Cs2CeI6 [Fm-3m] by MS-B86bl => volume 57.4 Å³/atom
tetragonal Zr2Hf2O [P4/mmm, tetragonal] by PBEsol => volume 17.9 Å³/atom
rhombohedral Zr3O [R-3c, rhombohedral], under uniaxial strain of +1.5% in the [11-20] direction by LDA => volume 17.2 Å³/atom [expt.: unstrained Zr3O (R-3c): volume 17.83 Å³/atom (diffraction)]
1T-PdSe2 [P-3m1], started as octahedral (1T) by HSE06+D3(BJ) => volume 18.5 Å³/atom [expt.: PdSe2 (Pbca): volume 21.20 Å³/atom (diffraction)]